AuAgCd2 in Fm-3m; DFT (PBEsol); compression modulus 109 GPa
BaCaNb2O6 in Fm-3m, on the lattice of BaSrNb2O6; DFT (PBEsol); compression modulus 180 GPa
MgZnO₂ in No. 166; DFT (PBE); compression modulus 153 GPa
Cd₂ZnS₂Se in No. 156; PBE+D3(BJ); compression modulus 57 GPa
Pt in Fm-3m; DFT (PBE); compression modulus 251 GPa [lab value: bulk modulus = 288.4 GPa (extrapolated to 0 K)]
LuYO₂F₂ in No. 160; SevenNet-0 (machine-learned potential); compression modulus 136 GPa
Ba3Mo2O7 in I4/mmm; PET-OMat-S (machine-learned potential); compression modulus 109 GPa
In₂AlP₃ in No. 156; PET-OMAD-S+D3(BJ) (machine-learned potential); compression modulus 74 GPa
HfNiSi in No. 216; DFT (PBEsol) (remark: doubtful); compression modulus 168 GPa
Pd₂Si in No. 225; DFT (PBEsol); compression modulus 182 GPa
CoPtNi₂Si₄ in No. 6; SevenNet-l3i5 (machine-learned potential); compression modulus 165 GPa
SnSi₃C₄ in No. 156; PET-OMat-S+D3(BJ) (machine-learned potential); compression modulus 182 GPa
TiCoAl2 in Pmn21; PET-OMat-S (machine-learned potential); compression modulus 127 GPa
TaNbN2 in P-6m2; r2SCAN+D3(BJ)-ATM; compression modulus 352 GPa
SrPbZr₂O₆ in No. 25; DFT-LDA; compression modulus 147 GPa
LiTiCo₆C₂ in No. 123; MACE-MPA-0 (machine-learned potential); compression modulus 191 GPa